Computed values

Compound; Space group; Case; Theory; Remark; Result; expt.
gallium aluminum antimonide (GaAl4Sb5); Imm2; -; DFT-PBEsol; -; "density 4.472 g/cm³; mean distance to the nearest neighbour 2.663 Å; lattice constant a 4.360 Å; lattice constant b 21.77 Å; lattice constant c 6.151 Å; mean distance from the Sb site to its 4 nearest neighbours 2.667 Å"; -
tin nickel bromide (SnNiBr4); -; free-standing 2D crystal; DFT-PBEsol; -; electron affinity 5.36 eV; -
indium gallium aluminum phosphide (InGaAlP3); P3m1; -; PET-OMat-S (machine-learned potential); -; "shear modulus (Hill average) 40.10 GPa; Young's modulus (Hill average) 101.2 GPa; elastic constant C11 130.0 GPa; elastic constant C12 43.29 GPa; elastic constant C13 36.98 GPa; elastic constant C33 144.8 GPa"; -
BaSrHf2O6; Pmm2; +2.4% uniaxial strain along [001]; DFT-PBE; -; volume 14.8 Å³/atom; -
GeO8Si3; Cmmm; -; MACE-MPA-0+D3(BJ) (machine-learned potential); -; volume 8.3 Å³/atom; -
tin iron germanide (SnFeGe); Ima2; NM calculation; DFT-r2SCAN; doubtful; density of states within about 0.4 eV of the Fermi level 0.928 states/eV per atom; -
Ga2AsCl; P-6m2; on the lattice of Ga2PCl; rev-vdW-DF2; -; "mean distance to the nearest neighbour 2.554 Å; mean distance from the As site to its 3 nearest neighbours 2.431 Å"; -
B1 OZn; -; -; rigid-ion Morse (force field); -; volume 9.1 Å³/atom; OZn (P63mc): volume 11.90 Å³/atom (293 K, diffraction)